Simulation summary

Cr-Ni compound Cr$_2$Ni (Fd$\bar{3}$m), on the lattice of Cr2Ir by DFT-PBEsol → frequency of the lowest Γ-point optical mode (negative values denote imaginary frequencies) 133.5 cm^-1
MgCd$_4$Se$_4$Te (Imm2) by r²SCAN+rVV10 (remark: doubtful) → hole conductivity effective mass (directional harmonic mean) 0.321 m0
Au$_2$TeS (Cmc2$_1$) by DFT-PBEsol → density of states N(E) averaged over approximately E$_F$ ± 0.2 eV 0.264 states/eV per atom
SnWSe2Te2 (P3m1) by hybrid DFT (HSE06) (remark: doubtful: it includes the strain energy of another functional's geometry) → E$_{form}$ -0.1 eV atom⁻¹
Ti2Co2Cu (Immm) by DFT-PBEsol → E$_{form}$ -0.2 eV atom⁻¹
tantalum niobium selenide (Ta$_5$Nb$_3$Se$_4$) (I4mm) by BEEF-vdW → mean atomic volume 20 Å^3/atom
Sc-Pd-Ag compound Sc$_4$PdAg (Cmmm) by r²SCAN+SOC → density of states N(E) averaged over approximately E$_F$ ± 0.2 eV 1.498 states/eV per atom
barium tantalum selenide (BaTa$_2$Se$_6$) (P$\bar{3}$1m) by SevenNet-l3i5 (machine-learned potential) → E$_{form}$ -1.0 eV atom⁻¹
Hg3Cd5S8 (R3m) by MS-B86bl → hole conductivity effective mass (directional harmonic mean) 0.215 m0
Ga2AlN3 (P3m1), at 20 GPa by QSGW → calculated energy gap 5.2 eV [expt.: Ga2AlN3 (alloy, P63mc): band gap 4.09 eV (film, photoluminescence peak)]
Hf$_2$ZrSSe$_5$ (P3m1) by rVV10 → frequency of the lowest Γ-point optical mode (negative values denote imaginary frequencies) 18.38 cm^-1
CdZn4S3Te2 (R3m) by hybrid DFT (HSE06) → lattice constant a 4.108 Å, lattice constant c 50.43 Å, D$_{calc}$ 4.904 g/cm³, average distance from each atom to its closest neighbor 2.422 Å, distance from tellurium to the closest atom in its first coordination shell 2.589 Å, longest Te bond length in the first coordination shell 2.818 Å